First-principles data

Compound; Space group; measured; Method; Result
InGa2P3; I-4m2, No. 119; -; LDA; hole mass (harmonic mean over directions) 0.181 m_e
rock-salt LaS; Fm-3m; volume 25.08 Å³/atom (diffraction); PBE+D3(BJ); volume 24.7 Å³/atom